Task: estimate the RPBE+D3 result for the (110) surface of β-cristobalite SiO2 in I-42d (8.8 Å film).
Answer: computed minimum direct energy gap 4.336 eV
As measured, bulk SiO2 (P42/mnm) has an optical gap of 8.75 eV (single crystal, 290 K, optical absorption threshold).

Q: What does DFT (PBEsol) give for hexagonal H4NF(10-10) surface (thickness t = 7.5 Å) (remark: doubtful)?
A: The computed minimum direct energy gap is 9.239 eV.

Q: What does HSE06@PBE give for a sheet of skippenite (Bi2Se2Te) in R-3m (3 layers)?
A: The computed minimum direct energy gap is 1.069 eV.
As measured, bulk Bi2Se2Te (alloy, R-3m) has a band gap of 0.25 eV (ARPES at 10-80 K).

Q: What does DFT-LDA give for trigonal InAl2N2As(11-20) surface in P3m1 (thickness t = 5.2 Å) (remark: doubtful: the gap is so narrow that the bands may be crossed or inverted)?
A: The computed minimum direct energy gap is 0.433 eV.

Q: What does PBE+D3(BJ) give for zincite (zinc oxide)?
A: The computed minimum direct energy gap is 0.791 eV.
As measured, ZnO (P63mc) has a band gap of 3.4 eV (wurtzite, 300 K).

Q: What does revPBE give for the (10-10) surface of wurtzite GaP in P63mc (10.1 Å film)?
A: The computed minimum direct energy gap is 1.662 eV.
As measured, GaP (P63mc) has a band gap of 2.19 eV (nanostructure, film, 10 K, photoluminescence excitation).

Q: What does HSE06@PBE give for a nanosheet of hexagonal MoSeTe in P63mc (thickness of 3 layers) (remark: doubtful: the step to a band edge, which was taken from another method's bands, may not hold here)?
A: The computed minimum direct energy gap is 0.780 eV.

Task: estimate the DFT (PBEsol) result for the (0001) surface of 4H diamond (C) in P63/mmc (4.1 Å film, hydrogen-capped).
Answer: computed minimum direct energy gap 3.006 eV
In the lab, bulk C (diamond, Fd-3m) shows a smallest direct gap of 7.3 eV.

Task: estimate the HSE06@PBE result for β-gallium oxide.
Answer: computed minimum direct energy gap 4.058 eV
Experimentally, Ga2O3 (C2/m) has a smallest direct gap of 4.9 eV (β, ARPES).

Q: What does DFT (PBEsol) give for tetragonal ordered PbS0.5Se0.5(110) surface in P4/mmm (thickness t = 9.0 Å)?
A: The computed minimum direct energy gap is 0.589 eV.
Experiment gives bulk PbS0.5Se0.5 (alloy, Fm-3m) a band gap of 0.33 eV (300 K).

Q: What does HSE06@PBE give for RbNaClI in P4mm?
A: The computed minimum direct energy gap is 4.724 eV.

Q: What does DFT (PBE) give for tetragonal yttrium oxychloride in P4/nmm?
A: The computed minimum direct energy gap is 5.125 eV.